According to HSE06, Li2PbGeS3Se [Cm] ((010) in-plane biaxial strain of -1%) has a calculated energy gap of 2.8 eV. According to GW (G0W0 from r²SCAN), RbCN [Cc] (at the lattice parameters of KCN) has a calculated energy gap of 8.7 eV. At the PBEsol+DMFT level, CaNi4O8 [R-3m] (-1.5% uniaxial strain along [0001], other dimensions held) shows a calculated energy gap of 0.7 eV. According to PBEsol, yttrium nickel silicide (Y2Ni2Si) [Immm] has a calculated energy gap of 0.0 eV. At the PBEsol level, RbInSbH [P3m1] (on the lattice of RbGaSbH) shows a calculated energy gap of 1.2 eV. Experimentally, unstrained Mg3Sb2 (P-3m1) has a band gap of 0.8 eV. At the PBE0 level, anti-La2O3-type Mg3Sb2 (uniaxially strained by +1.5% along [0001], zero transverse strain) shows a calculated energy gap of 1.2 eV. At the PBEsol level, ordered Hf0.5Ti0.5N [Pmma] shows a calculated energy gap of 0.0 eV. According to HSE06, scandium indium aluminum nitride (ScIn2AlN4) [Cmmm] has a calculated energy gap of 2.1 eV. According to HISS, chromium monogermanide (CrGe) [P213] has a calculated energy gap of 0.0 eV. As measured, Tl2SiSe3 (phase not stated) has a band gap of 2.1 eV. According to Hartree-Fock, Tl2SiSe3 [P-1] has a calculated energy gap of 7.5 eV. At the HSE06 level, In2Ga3As3Sb2 [R3m] shows a calculated energy gap of 0.0 eV. According to r²SCAN+rVV10, lutetium tantalum arsenide (LuTaAs2) [P63/mmc] has a calculated energy gap of 0.0 eV. At the B3LYP level, lithium vanadium iodide (LiVI3) [P63/mmc] (remark: not the ground state) shows a calculated energy gap of 3.0 eV. At the LDA level, MgZnSe2 [I-42d] shows a calculated energy gap of 1.9 eV. At the HISS level, ordered Sc0.5Al0.5N [Cmmm] shows a calculated energy gap of 4.4 eV. At the HSE06 level, Cd3SSeTe [Cm] shows a calculated energy gap of 1.3 eV. According to PBEsol+D3(BJ), CsInBr3 [Imm2] (-1.5% biaxial strain in the (001) plane) has a calculated energy gap of 2.6 eV. According to HSE06, scandium tantalum boride (ScTaB4) [Immm] has a calculated energy gap of 0.0 eV. When unstrained ZnS0.5Te0.5 (alloy) is measured, the band gap is 2.36 eV. At the HSE06 level, ordered ZnS0.5Te0.5 [R3m] ((10-10) biaxial strain, ε∥ = +3%, ε⊥ = 0) shows a calculated energy gap of 1.0 eV. As measured, LuVO4 (I41/amd) has a band gap of 3.8 eV (single crystal). According to DD-RSH-CAM+SOC, scheelite-type LuVO4 [I41/a] has a calculated energy gap of 5.5 eV. Measurements on SnS0.75Se0.25 (alloy, orthorhombic, Pnma) find a smallest direct gap of 1.2 eV (film, UV-Vis transmission). According to HSE06, ordered SnS0.75Se0.25 [P4/mmm] has a calculated energy gap of 0.0 eV. According to r²SCAN+D3(BJ), Al3P2As [Imm2] (+0.8% biaxial strain in the (001) plane) has a calculated energy gap of 1.8 eV. As measured, Sc2O3 (Ia-3) has a band gap of 6.0 eV (approximate). According to HISS, Gd2S3-type Sc2O3 [Pnma] has a calculated energy gap of 4.9 eV. According to HSE06, K2RuZnC6N6 [Fm-3m] has a calculated energy gap of 4.9 eV. Experimentally, MoC (phase not stated) at ambient pressure has a band gap of 0 eV (a metal, no gap). According to HSE12, MoC [Cmcm] (at 4 GPa) has a calculated energy gap of 0.0 eV. According to AM05, the Ni-Ag compound NiAg2 [I4/mmm] has a calculated energy gap of 0.0 eV. According to HISS, the Pd-Ir compound Pd7Ir [Fm-3m] has a calculated energy gap of 0.0 eV. At the WC level, the Ba-Ca-Au-Bi compound BaCaAu2Bi2 [P-3m1] (at the lattice parameters of BaCaAu2Sb2) shows a calculated energy gap of 0.0 eV. At the LDA+SOC level, MnRh2Ga [Fm-3m] shows a calculated energy gap of 0.0 eV. According to HSE06, the Ti-W-Pt-Al compound TiWPtAl3 [Amm2] (ε_[010] = -2%, uniaxial) has a calculated energy gap of 0.0 eV. At the LDA+SOC level, COSe [R3m] (at the lattice parameters of COS) shows a calculated energy gap of 3.8 eV. At the HSEsol level, AgGaSe2O8 [C2/m] ((001) in-plane biaxial strain of -1%) shows a calculated energy gap of 3.2 eV.